Simulation summary

crystal  space group  system  theory  remark  result  observed
alpha-quartz silica  -  N replacing O, N doping level: 16.7%  PBEsol  -  net magnetic moment of the simulation cell (spin only) 1 Bohr magnetons  -
KSbO3 (potassium metaantimonate)  R-3  (10-11) surface plane, 13.6 Å thick layer  PBEsol+D3  -  valence band maximum below the vacuum level 4.4 eV  -
In2Ga2Se3Te  P3m1  neutral Te self-interstitial, 32-atom supercell  PBE+D3(BJ)  -  maximum host-atom displacement 2.608 Å  -
AgCuAl  Imm2  neutral vacant Al site, 27-atom supercell  PBEsol  -  average displacement of first-nearest-neighbor atoms away from the defect site -0.074 Å; maximum host-atom displacement 0.304 Å  -
CdMg3Te4  Pm  -  LDA  -  calculated bandgap energy 1.7 eV  CdMg3Te4 (alloy, F-43m): band gap 2.8 eV (film)
BiSbSTe2  R3m  -  PBE+D3(BJ)  -  hole eff. mass (directional harmonic avg.) 0.157 m0  -
TaNb3C3  R3m  Ti substituting for Nb (site 2 of 3), under +1.5% of biaxial strain in the (0001) plane (on the ordered crystal's own axes), 1 in 12  PBE  -  D(E) averaged from about 0.4 eV below to about 0.4 eV above EF 0.450 states/eV per atom  -
β-tin nitride  -  (0001) surface plane, 3.5 Å thick layer  PBE  -  electron affinity 4.9 eV  -
AlGaP2O8  C2  -  PBE  doubtful: it includes the strain energy of another functional's geometry  formation energy per atom -2.3 eV per atom  -
Ta2NbN3  P3  -  r²SCAN  -  D(E) averaged from about 0.4 eV below to about 0.4 eV above EF 0.103 states/eV per atom  -
Na2TaNbS6  R3  -  HSE06@PBE  -  calculated bandgap energy 1.9 eV  -
Co3Sn2S2  R-3m  -  PBEsol  -  D(E) averaged from about 0.4 eV below to about 0.4 eV above EF 0.537 states/eV per atom; spin polarization near the Fermi level 17.08 %; largest single-site spin moment (m_max) 0.318 Bohr magnetons  ordered moment 0.3 μB (rhombohedral shandite, for Co, earlier transport measurements as cited)
SnGe2SiO8  C2  -  PBE  -  hole eff. mass (directional harmonic avg.) 3.066 m0  -
In3AlNP3  Amm2  neutral vacant In site (next to 1 N), 32-atom supercell  PBE  doubtful: the result may have an error that comes from the set-up or the analysis  average displacement of first-nearest-neighbor atoms away from the defect site 0.437 Å  -
PbSnSSe  R3m  -  PBE  doubtful: the gap is so narrow that the bands may be crossed or inverted  calculated bandgap energy 0.1 eV  -
WV2MoO10  P-4  -  PBEsol  -  largest single-site spin moment (m_max) 0.582 Bohr magnetons  -
Si5GeN8  Cc  O replacing N (site 8 of 8), substitution level 1/16  PBEsol  -  substitution energy 1.0 eV  -
InGaP2  Cm  -  PBE  -  lattice parameter along the a axis 13.41 Å; lattice parameter b 4.045 Å; lattice parameter c 7.039 Å; ρ 4.351 g/cc; mean NN distance 2.434 Å; lattice angle β of the conventional cell 99.84 degrees  -
defect chalcopyrite zinc indium selenide  -  neutral vacant Zn site, biaxially strained by -1% in the (001) plane, cell of 35 atoms  PBE  doubtful  net magnetic moment of the simulation cell (spin only) 0.232 Bohr magnetons; largest single-site spin moment (m_max) 0.051 Bohr magnetons  -
Ga3AsSb2  P3m1  neutral vacant Sb site (site 1 of 2), 24-atom supercell  rVV10  doubtful  D(E) averaged from about 0.4 eV below to about 0.4 eV above EF 0.175 states/eV per atom  -
TiTaNbC3  I4mm  (1 1 0) surface plane, 6.7 Å thick layer  PBEsol  -  D(E) averaged from about 0.2 eV below to about 0.2 eV above EF 0.242 states/eV per atom  -
In4P3As  P1  Cd replacing In (site 1 of 4), substitution level 1/16  SevenNet-l3i5 (machine-learned potential)  -  substitution energy 0.2 eV  -
RuCoAl2  P4/mmm  (110) surface, 8.2 Å film  PBEsol  -  WF 4.9 eV  -
YCd2Si2  P-3m1  -  r²SCAN  -  D(E) averaged from about 0.4 eV below to about 0.4 eV above EF 0.341 states/eV per atom  -